Simulation summary

## HfTiSnS6, neutral Ti-on-Hf antisite in a sheet, 36-atom cell
HISS+SOC results
ionization energy: 7.35 eV

## ZnIn2SiO6 (R-3)
DD-RSH-CAM results
calculated widest gap near the Fermi level: 4.490 eV
calculated gap between filled and empty levels: 4.490 eV

## Y₂ScAlN₄ (I-4), neutral antisite scandium on the aluminum sublattice, 40-atom cell
HSE06 results
calculated widest gap near the Fermi level: 3.201 eV
calculated gap between filled and empty levels: 3.201 eV

## reidite (ZrSiO₄)
N12 results
volume: 9.6 Å³/atom
experiment: volume 9.81 Å³/atom (diffraction)

## WMoGeSi3 (P4/mmm), neutral Si vacancy (next to 4 Ge, 1 Mo, 1 Si and 4 W), 48-atom cell
HSE12 results
density of states within about 0.4 eV of the Fermi level: 0.197 states/eV per atom

## In₃Al₃B₂N₈ (Cmm2), neutral nitrogen monovacancy (site 4 of 4), 32-atom cell
r2SCAN+D3(BJ) results
net spin moment of the cell: 1 μB
largest spin moment on one atom: 0.109 μB

## Ge₇Si₄C₃ (R3m), neutral germanium monovacancy (site 2 of 7), 42-atom cell
AM05 results
density of states within about 0.4 eV of the Fermi level: 0.136 states/eV per atom

## RhPd₂In₄ (I4/mmm), neutral antisite rhodium on the palladium sublattice, 28-atom cell
SOGGA results
density of states within about 0.4 eV of the Fermi level: 0.491 states/eV per atom

## Ca₂MgPt₄Ge₃ (C222), neutral platinum monovacancy (site 2 of 3), 30-atom cell, from the pure elements
MACE-MPA-0 (machine-learned potential) results
remark: doubtful
formation energy: 1.29 eV

## Pd3Au8 (C2/m)
r²SCAN results
volume: 16.7 Å³/atom

## Sc6GeTe5 (C2/m)
r²SCAN results
shortest distance between two atoms: 2.654 Å

## Ga₄Al₂P₅As (P3m1), neutral gallium monovacancy (site 2 of 4), 36-atom cell
GGA-PBEsol results
remark: doubtful
net spin moment of the cell: 0.125 μB
largest spin moment on one atom: 0.030 μB